{"compound": "Ba2TaSnO6", "space_group": "P4/mmm, no. 123", "method": "PBEsol", "volume [Å³ per atom]": 14.5}
{"compound": "ScInAlN3", "space_group": "P3m1, no. 156", "system": "-0.75% uniaxial strain along [11-20]", "method": "HSE06", "calculated smallest direct gap [eV]": 2.914}
{"compound": "wurtzite AlP", "space_group": "P63mc, no. 186", "experiment": "AlP (F-43m): band gap = 2.5 eV (0 K)", "method": "GW (G0W0@PBE)", "calculated band gap [eV]": 2.81}
{"compound": "Cu6GaPb", "space_group": "Pmm2", "system": "-3% uniaxial strain along [100], other dimensions held", "method": "PBEsol", "density of states within about 0.2 eV of the Fermi level [states/eV per atom]": 0.285, "energy relative to the unstrained cell [meV/atom]": 8.421, "uniaxial stress, positive in tension [GPa]": -6.743}
{"compound": "cubic GeTe", "space_group": "Fm-3m, no. 225", "experiment": "GeTe (distorted rock salt, R3m): band gap = 0.6 eV", "method": "PBE+SOC", "calculated band gap [eV]": 0.24}
{"compound": "lacunar spinel V4AlS8", "space_group": "F-43m, no. 216", "system": "+1.12% shear strain between [001] and [110]", "method": "PBE", "net magnetic moment [μB per atom]": 0.38}
{"compound": "Ta2NbSi6", "space_group": "C222, no. 21", "system": "+1.6% biaxial strain in the (100) plane", "method": "PBE", "longest distance from Si to its first shell of neighbours [Å]": 2.903, "strain normal to the (100) plane [%]": -0.644}
{"compound": "Li2MgFeF7", "space_group": "Ima2, no. 46", "method": "PBE+U", "formation energy [eV per atom]": -3.17}
{"compound": "GeSi7", "space_group": "Pm, no. 6", "system": "+3% shear strain between [010] and [100]", "method": "LDA", "energy relative to the unstrained cell [meV/atom]": 2.677, "shear stress [GPa]": 1.418}
{"compound": "SiZrO4", "space_group": "Cmmm, no. 65", "method": "HSE06", "calculated smallest direct gap [eV]": 3.101}
{"compound": "TiTaO4", "space_group": "Pmn21", "system": "-1% biaxial strain in the (100) plane", "method": "PBE", "volume [Å³ per atom]": 11.3}
{"compound": "TaWSSe3", "space_group": "P3m1, no. 156", "system": "-4.5% uniaxial strain along [11-20]", "method": "optB88-vdW", "density of states within about 0.2 eV of the Fermi level [states/eV per atom]": 0.495}
{"compound": "Cd3Mg3S5Se", "space_group": "Cm, no. 8", "method": "HSE06@PBE", "calculated smallest direct gap [eV]": 2.863}
{"compound": "Ba3Ni4Si16", "space_group": "I4/mmm, no. 139", "method": "PBE", "lattice constant a [Å]": 6.066, "lattice constant c [Å]": 22.00}
{"compound": "BiI3", "system": "2D form", "method": "HSE06", "ionization potential [eV]": 7.21}
{"compound": "WMo", "space_group": "Cmmm", "method": "r²SCAN", "volume [Å³ per atom]": 15.8}
{"compound": "B5N2P3", "space_group": "Imm2, no. 44", "system": "+3% biaxial strain in the (010) plane, other dimensions held", "method": "r²SCAN", "calculated smallest direct gap [eV]": 1.029}
{"compound": "MgSiO3 ilmenite", "experiment": "MgSiO3 (enstatite, Pbca): band gap = 8.8 eV (300 K, normal-incidence specular reflectance)", "method": "PBE+D3(BJ)", "calculated smallest direct gap [eV]": 6.204}
{"compound": "C", "system": "2D form, +1.5% biaxial strain in its plane", "method": "PBEsol", "remark": "doubtful", "work function [eV]": 4.44}
{"compound": "Al2PAs", "space_group": "R3m", "system": "+0.5% biaxial strain in the (0001) plane", "method": "r2SCAN+D3(BJ)", "energy relative to the unstrained cell [meV/atom]": 0.613, "mean in-plane stress, positive in tension [GPa]": 0.939}
{"compound": "Ba2TiNbO6", "space_group": "P4/mmm, no. 123", "method": "LDA", "density of states within about 0.2 eV of the Fermi level [states/eV per atom]": 0.203}
{"compound": "HfTaMoC3", "space_group": "P-3m1, no. 164", "system": "at 10 GPa", "method": "SCAN", "calculated band gap [eV]": 0.00}
{"compound": "wüstite (FeO)", "system": "started as I4/mmm", "experiment": "ordered moment = 4.03 μB (for Fe, for the composition Fe₀.₉₉O, at 8 K, by neutron diffraction, on a powder)", "method": "BLYP", "density of states within about 0.2 eV of the Fermi level [states/eV per atom]": 0.639, "mean Fermi velocity [10⁵ m/s]": 3.040, "spin polarisation near the Fermi level [%]": -98.90, "largest spin moment on one atom [μB]": 3.600}
{"compound": "InSb", "system": "2D form", "method": "PBEsol", "mean distance to the nearest neighbour [Å]": 2.963, "height between the outermost atoms [Å]": 6.385, "lattice constant a [Å]": 3.651, "mean distance from the In site to its 6 nearest neighbours [Å]": 3.012}